Simulation summary

Sc3Y2Al3N8 (scandium yttrium aluminum nitride) (space group Cm), (010) biaxial strain, ε = -2.4%
functional: GLLB-SC
conduction-band effective mass: 0.48 mₑ

AuAg2Sb (gold silver antimonide) (space group P-6m2)
functional: DFT (r2SCAN)
formation enthalpy: 0.1 eV atom⁻¹

YTiO2S (space group P4/mmm)
functional: MACE-MPA-0 (machine-learned potential)
formation enthalpy: -2.5 eV atom⁻¹

Zr3Si3N8 (space group P-6), (0001) biaxial strain, ε = -1.6%
functional: PET-MAD-S 1.6 (machine-learned potential)
E_strained − E_unstrained: 4.789 meV/atom
average of the two in-plane principal stresses (tension taken as positive): -3.415 GPa

yttrium orthoniobate (space group Cmmm), at a pressure of 3 GPa
functional: DFT (PBEsol)
distance from oxygen to the furthest atom in its first coordination sphere: 2.038 Å
change in cell volume: -1.623 %

TaMoN2 (space group P-3m1)
functional: DFT (PBEsol)
formation enthalpy: -0.9 eV atom⁻¹

GeSi3O8 (space group P321), P321 site ordering, fraction of unlike pairs = 12%
functional: DFT (PBEsol)
calculated bandgap energy: 3.9 eV

Y2PbTiO6 (yttrium lead titanium oxide) (space group R32)
functional: optB88-vdW
formation enthalpy: -3.0 eV atom⁻¹

diniobium pentoxide (space group Pbam)
functional: DFT (PBE)
formation enthalpy: -2.7 eV atom⁻¹
lab value: Nb2O5 (phase not stated): formation enthalpy -1905.8 kJ/mol

nickel (space group Fm-3m)
functional: WC
B0: 212 GPa
lab value: bulk modulus 186 GPa (300 K)

M'-yttrium orthotantalate (space group P2/c)
functional: DFT (PBEsol)
shortest Ta nearest-neighbor distance: 1.876 Å

LiNbO3-type ZnGeO3 (space group R3c), +2% biaxial strain in the (0001) plane
functional: HSE06@PBE
calculated smallest valence-to-conduction band gap at the same k-point: 3.228 eV

w-boron nitride, (10-10) biaxial strain, ε = -1%
functional: DFT (PBEsol)
volume: 6 A^3/atom
lab value: unstrained BN (F-43m): volume 5.91 Å³/atom (diffraction)

Ga2SeS (space group P63mc)
functional: PBEsol+D3
directionally averaged hole effective mass (harmonic mean): 0.287 mₑ

Ga2AlP2Sb (space group P3m1), on the lattice of Ga2AlAs2Sb
functional: MACE-MPA-0 (machine-learned potential)
min. optical phonon freq. at Γ (imag. as negative): 54.29 cm-1

Y2TaNbO8 (yttrium tantalum niobium oxide) (space group C2), +2.4% (010) biaxial strain, out-of-plane dimension fixed
functional: DFT (PBEsol)
average nearest-neighbor distance: 1.975 Å
distance from yttrium to the closest atom in its first coordination shell: 2.338 Å
distance from yttrium to the furthest atom in its first coordination sphere: 2.447 Å

SnMoS4 (tin molybdenum sulfide) (space group P-6m2), uniaxially strained by +1.5% along [0001]
functional: PET-OMat-S+D3(BJ) (machine-learned potential)
min. optical phonon freq. at Γ (imag. as negative): 27.87 cm-1

YSc2N3 (space group P21/m)
functional: PET-OMat-S (machine-learned potential)
min. optical phonon freq. at Γ (imag. as negative): 136.5 cm-1

InAl2As3 (indium aluminum arsenide) (space group P3m1)
functional: B3PW91
calculated bandgap energy: 2.0 eV

Ru2B3 (space group P63/mmc), -1% biaxial strain in the (10-10) plane
functional: PET-MAD-S 1.6 (machine-learned potential)
volume: 9 A^3/atom
lab value: unstrained Ru2B3 (P63/mmc): volume 9.36 Å³/atom (diffraction)

WReSe4 (tungsten rhenium selenide) (space group P-6m2), at a pressure of 2 GPa
functional: MS2
calculated bandgap energy: 0.0 eV

Mg3ZnO4 (magnesium zinc oxide) (space group Cmmm), uniaxially strained by -2.4% along [010]
functional: DFT (PBE)
calculated bandgap energy: 3.2 eV

HfSn3O8 (hafnium tin oxide) (space group Pmmm)
functional: DFT (PBEsol)
lattice parameter a: 3.546 Å
unit-cell parameter b: 5.070 Å
cell length c: 7.250 Å
density: 8.441 g/cm^3
average nearest-neighbor distance: 2.182 Å
distance from oxygen to the closest atom in its first coordination shell: 2.181 Å

PtHfS2Se2 (space group Pm)
functional: SevenNet-0+D3(BJ) (machine-learned potential)
volume: 20 A^3/atom